Simulation summary

Formula & Symmetry & System & Functional & Computed bandgap energy [eV] & measured \\
\hline
WC-type NbN & P-6m2 & +0.75% shear strain between [1-100] and [0001] & HSE06 & 0.00 & unstrained NbN (Fm-3m): band gap 0 eV (a metal, no gap) \\
anticotunnite Li2O & - & uniaxially strained by -1.5% along [001] & PBEsol & 5.78 & unstrained Li2O (Fm-3m): band gap 8.0 eV (single crystal) \\
Bi4Al2CaBa & Imma, orthorhombic & - & HSE06 & 0.00 & - \\
Pb4H6Cl10Si4 & P-1, triclinic & - & LDA & 2.25 & - \\
V2AlC MAX phase & P63/mmc & -2.4% biaxial strain in the (11-20) plane & r2SCAN & 0.00 & unstrained V2AlC (MAX phase, P63/mmc): band gap 0 eV (a metal, no gap) \\
RhTa4 & I4/m, tetragonal & - & vdW-DF2 & 0.00 & - \\
Cs3TbF6 & Fm-3m & - & B1WC & 4.08 & - \\
MnB2 & P6/mmm, hexagonal & uniaxially strained by +1.2% along [0001] & HSE06 & 0.00 & unstrained MnB2 (P6/mmm): band gap 0 eV (a metal, no gap) \\
ScInS2 & P63/mmc & -1% biaxial strain in the (10-10) plane & MGGAC & 0.69 & - \\
Lu2SbTe & Fd-3m, cubic & in the Y2SbTe lattice & r2SCAN & 0.00 & - \\
BiRhSe & P2_13, cubic & +2% (111) biaxial strain & MS0 & 0.35 & - \\
ZrBi2SnO6 & R3, rhombohedral & - & PBEsol & 1.47 & - \\